Simulation summary

Crystal; Symmetry; Case; Theory; Result; measured
GaAlP2; P3m1; on the lattice of GaAlAs2; DFT-PBEsol; "shear modulus (Hill average) 44.07 GPa; Young's modulus (Hill average) 101.9 GPa; elastic constant C11 113.1 GPa; elastic constant C12 22.29 GPa; elastic constant C13 11.65 GPa"; -
ordered Sn0.25Ge0.75Te; R-3m; -; PET-OMat-S (machine-learned potential); "shear modulus (Hill average) 26.57 GPa; Young's modulus (Hill average) 65.69 GPa; elastic constant C11 75.77 GPa; elastic constant C12 16.77 GPa; elastic constant C13 31.59 GPa; elastic constant C33 61.82 GPa"; Sn0.25Ge0.75Te (alloy, R3m): shear modulus 16.5 GPa (resonant ultrasound spectroscopy at room temperature), Young's modulus 42.9 GPa (resonant ultrasound spectroscopy at room temperature)
CuIr; P4/mmm; -; PET-OMat-S (machine-learned potential); "shear modulus (Hill average) 65.90 GPa; Young's modulus (Hill average) 179.5 GPa; elastic constant C11 319.2 GPa; elastic constant C12 188.3 GPa; elastic constant C13 187.3 GPa; elastic constant C33 228.2 GPa"; -
PbZrO3; P4mm; on the lattice of PbTiO3; DFT-PBEsol; "shear modulus (Hill average) 65.69 GPa; Young's modulus (Hill average) 179.1 GPa; elastic constant C11 329.2 GPa; elastic constant C12 130.8 GPa; elastic constant C13 180.3 GPa; elastic constant C33 322.6 GPa"; -